With GGA-PBE, we obtain for a neutral Si interstitial in GeSi9 (Cm) (30-atom cell) a computed widest gap near the Fermi level of 0.575 eV and a computed gap between filled and empty levels of 0.000 eV.
With GGA-PBEsol, we obtain for HfTi2CN2 (P3m1, trigonal) (under +1% of biaxial strain in the (0001) plane) a density of states within about 0.4 eV of the Fermi level of 0.352 states/eV per atom.
Calculations on the (100) surface of Ni2InSb (Pmn21) (5.7 Å film) with MACE-MPA-0 (machine-learned potential) yield a surface energy of 0.95 J/m².
Calculations on the (0001) surface of hcp Ag (P63/mmc) (14.4 Å film) with LDA+SOC yield a work function of 4.83 eV. In the lab, Ag (phase not stated) shows a work function of 4.3 eV (vacuum work function).
With WC, we obtain for LaSi2NbO8(100) (I-4m2, tetragonal) (3.5 Å film) an ionization energy of 6.63 eV.
Calculations on Mg4H7F (Amm2) with HSE03 yield a computed widest gap near the Fermi level of 4.866 eV and a computed gap between filled and empty levels of 4.866 eV.
With GGA-PBEsol, we obtain for a freestanding sheet of ZrHfS4 an ionization energy of 6.33 eV.
With r2SCAN meta-GGA, we obtain for Mo3W4(110) (I4/mmm, tetragonal) (11.1 Å film) a mean distance to the nearest neighbour of 2.671 Å, a distance between the film's outermost nuclei of 8.817 Å and a shortest distance between two atoms of 2.642 Å.
With GGA-PBE, we obtain for a sheet of Fe4Se3S (remark: doubtful: it includes the strain energy of another functional's geometry) an energy of mixing from FeS and FeSe as such sheets of -4.003 meV/atom.
Calculations on HfGeO4 (Pc) with GGA-PBE yield a volume of 10.7 Å³ per atom. In the lab, HfGeO4 (I41/a) shows a volume of 10.34 Å³/atom (diffraction).
With GGA-PBE, we obtain for Al2GaP3(11-20) (P3m1, trigonal) (3.9 Å film) an electron affinity of 3.78 eV.
With rev-vdW-DF2, we obtain for TlInAl2Br8 (P-1) (remark: doubtful) a hole mass (harmonic mean over directions) of 1.120 m_e.
With HSE06@PBE, we obtain for zincblende SiGe(110) (7.9 Å film, hydrogen-capped) an ionization energy of 4.93 eV.
With SCAN, we obtain for Y(i) (q = 0) in hexagonal close-packed yttrium (36-atom cell) a density of states within about 0.4 eV of the Fermi level of 1.432 states/eV per atom.
With GGA-PBEsol, we obtain for Si2CGe (P3m1, trigonal) a density of states within about 0.4 eV of the Fermi level of 0.176 states/eV per atom.
Calculations on V(K) (q = 0) in LaZnKH6 (P3m1, trigonal) (54-atom cell, from the pure elements) with RPBE (remark: doubtful: it includes the strain energy of another functional's geometry) yield a formation energy of 1.32 eV.